Calculated properties

crystal  space group  system  method  remark  result  expt.
Au4Cu2Zn3  C2/m  (010) surface, 3.8 Å film  HISS  -  calculated band gap 0.0 eV  -
ZrPtGa2  Pnma  (001) surface, 19.7 Å film  vdW-DF3-opt2  -  vacuum work function 4.2 eV  -
tetragonal Hf₂CN(100) slab  P4/nmm  4.8 Å film  hybrid DFT (HSE06)  -  electronic density of states near the Fermi level (within about 0.2 eV) 0.345 states/eV per atom  -
orthorhombic TiGe₃O₈  Pmmm  Al at the Ge position (site 2 of 3), 1 in 9  hybrid DFT (HSE06)  -  ΔE_sub -1.0 eV  -
Ga2Al2P3As  P1  neutral Ga-on-P antisite (site 6 of 6), 32-atom cell  LAK  doubtful: the moment doesn't fit the electron count, so bands are partly filled on this k-mesh  total spin moment ms of the cell 1.333 μ_B; largest atomic spin magnetic moment 0.242 μ_B  -
Cr3Si  Pm-3n  -  AM05  -  electronic density of states near the Fermi level (within about 0.4 eV) 0.696 states/eV per atom  -
Mg₃YSc₃  -  (0001) film, about 13 Å thick (on the ordered crystal's own axes), with Cd for the outermost Mg  DFT (r2SCAN)  -  electronic density of states near the Fermi level (within about 0.2 eV) 1.431 states/eV per atom  -
VCu4Ru4  I4/mmm  -  r²SCAN+D3(BJ)-ATM  doubtful: it includes the strain energy of another functional's geometry  E_mix (ref. VRu₈ and VCu₈, both I4/mmm) 85.49 meV/atom  -
triclinic TlMo₂O₂Cl₇  P-1  Sc at the Mo position (5-fold site), 1 in 8  DFT (PBEsol)  -  ΔE_sub -1.3 eV  -
hexagonal CaIrO₃ (calcium iridate)  P6₃22  N at the O position, 1 in 18  hybrid DFT (HSE06)  -  electronic density of states near the Fermi level (within about 0.4 eV) 0.248 states/eV per atom  -
orthorhombic ZrPd₃Ge₂  Pmc2₁  Ti at the Zr position, 1 in 4  SevenNet-0 (machine-learned potential)  -  ΔE_sub 0.5 eV  -
tetragonal ErPd₂Si₂  I4/mmm  -  DFT (PBEsol)  -  electronic density of states near the Fermi level (within about 0.4 eV) 1.416 states/eV per atom; spin polarization P close to the Fermi level -62.71 %; largest atomic spin magnetic moment 2.559 μ_B  ordered moment 8.2 μB (for Er, 166Er Mössbauer hyperfine field)